{"compound": "Nb9Ta", "space_group": "P4/mmm", "system": "(110) surface plane, 6.9 Å film", "method": "DFT-PBEsol", "remark": "doubtful", "density of states within about 0.2 eV of the Fermi energy [states/eV per atom]": 1.360}
{"compound": "NiTa2O6 (nickel tantalate)", "space_group": "P4_2/mnm", "system": "(001) surface plane, 13.5 Å film", "method": "DFT-r2SCAN", "net magnetization [μB/atom]": 0.22}
{"compound": "L21 GaNi2Zr", "system": "(110) surface plane, 8.5 Å film", "method": "BEEF-vdW", "density of states within about 0.2 eV of the Fermi energy [states/eV per atom]": 0.670}
{"compound": "Ag4Br3I", "space_group": "I-42m", "method": "DFT-HSE06", "computed largest gap near E_F [eV]": 2.426, "computed HOMO-LUMO energy gap ΔE_HL [eV]": 2.426, "experiment": "AgBr0.75I0.25 (alloy, Fm-3m): band gap 2.45 eV (4.2 K, analysis of the indirect optical absorption edge)"}
{"compound": "Cd5Mg2STe6", "space_group": "Cm", "system": "neutral S interstitial, 28-atom cell", "method": "DFT (LDA)", "computed largest gap near E_F [eV]": 1.019, "computed HOMO-LUMO energy gap ΔE_HL [eV]": 1.019}
{"compound": "Al2Cu4Sr3", "space_group": "C2/m", "system": "(110) surface plane, 16.0 Å film", "method": "DFT-r2SCAN", "density of states within about 0.2 eV of the Fermi energy [states/eV per atom]": 0.602}
{"compound": "Ga4Zn3PtCa2", "space_group": "P-4m2", "system": "Sr incorporated on the Ca sublattice, 1 in 8", "method": "DFT-HSE06", "ΔE_sub [eV]": -0.02}
{"compound": "AlAu2Ti", "space_group": "Fm-3m", "method": "DFT-PBEsol", "density of states within about 0.4 eV of the Fermi energy [states/eV per atom]": 0.668}